PdNiGeSi (No. 11), +1.5% biaxial strain in the (001) plane by CHGNet 0.3.0 (machine-learned potential) => V/N 14.5 Å^3/atom
CdInAlO$_4$ (No. 160), +0.8% biaxial strain in the (11-20) plane by PBEsol (remark: doubtful) => harmonic mean of the directional hole effective masses 2.530 mₑ
SrMgBr$_4$ (No. 123) by PET-MAD-S 1.6 (machine-learned potential) (remark: without LO-TO splitting) => maximum zone-center phonon frequency (no LO-TO splitting) 189 cm-1
rock salt NaF by HSE06@PBE => calculated minimum direct band gap 8.512 eV; vs measured: band gap 11.6 eV (NaCl structure)
FePd (No. 221) by PBE (remark: not the ground state) => net spin moment 1.72 μB per atom; vs measured: Fe0.5Pd0.5 (alloy, Fm-3m): saturation moment per atom 1.586 μB
CsHgAs$_3$O$_6$ (No. 146) by r2SCAN => V/N 20.1 Å^3/atom
Sc$_2$Ru$_3$Fe$_3$C$_2$ (No. 115) by PET-OMat-S (machine-learned potential) => V/N 12.5 Å^3/atom
ZrMoSe$_2$Te$_2$ (No. 6) by PBE+D3(BJ) => ΔE$_f$ -0.62 eV/atom
GaAlP$_2$ (No. 156) by PET-OMAD-S (machine-learned potential) => lowest q = 0 optical phonon frequency ν$_{opt}$ (minus sign if imaginary) 64.87 cm-1
Ti3Nb2N5 (R-3m), -1.6% biaxial strain in the (10-10) plane by PET-OMAD-S (machine-learned potential) => V/N 9.6 Å^3/atom
SnSiO$_4$ (No. 3) by PBEsol => V/N 14.8 Å^3/atom
K$_2$SbNbO$_6$ (No. 25) by MACE-MPA-0 (machine-learned potential) (remark: without LO-TO splitting) => maximum zone-center phonon frequency (no LO-TO splitting) 748 cm-1
MgHg$_2$SeTe$_2$ (No. 156) by r2SCAN => bulk modulus 42 GPa
MgCd$_2$Zn$_2$S$_5$ (No. 160), at 2 GPa by PET-OMat-S (machine-learned potential) => V/N 22.4 Å^3/atom
thortveitite-type Mg2As2O7 (C2/m), +0.8% uniaxial strain along [100] by CHGNet 0.3.0 (machine-learned potential) => V/N 12.4 Å^3/atom; vs measured: unstrained Mg2As2O7 (C2/m): volume 11.77 Å³/atom (diffraction)
Ba2TiNbO6 (P4/mmm) by MACE-MPA-0 (machine-learned potential) => V/N 13.8 Å^3/atom
NaMnAs (P4/nmm), +1.2% biaxial strain in the (110) plane by PBE => calculated VBM–CBM gap 0.28 eV
rock salt SnTe, +2.25% biaxial strain in the (0001) plane by PBEsol => lowest q = 0 optical phonon frequency ν$_{opt}$ (minus sign if imaginary) -26.80 cm-1
NiRuCuAl (F-43m) by PBE => average DOS within approximately ±0.2 eV of the Fermi level 1.159 states/eV per atom, average band velocity magnitude at E$_F$ 1.939 10⁵ m/s, spin polarisation of the electronic states near the Fermi level -61.01 %, maximum local spin moment 0.564 μ_B
Sn$_2$SSe (No. 31), +1.5% biaxial strain in the (010) plane by LDA => calculated minimum direct band gap 0.861 eV
BiNiO$_3$ (No. 161) by PBEsol => V/N 11.1 Å^3/atom
ilmenite-type LiTaO3 (R-3) by r2SCAN (remark: doubtful: it includes the strain energy of another functional's geometry) => ΔE$_f$ -2.92 eV/atom; vs measured: LiTaO3 (hexagonal, R3c): formation enthalpy -1419.2 kJ/mol (298 K)
Co$_3$Cu$_3$Sn$_2$ (No. 38) by RPBE (remark: doubtful: it includes the strain energy of another functional's geometry) => ΔE$_f$ 0.21 eV/atom
defect chalcopyrite ZnAl$_2$Se$_4$, -1% uniaxial strain along [001] by HSE06@PBE => calculated minimum direct band gap 3.028 eV; vs measured: ZnAl2Se4 (I-4): band gap 3.52 eV (at 13 K, by optical spectroscopy, on a single crystal)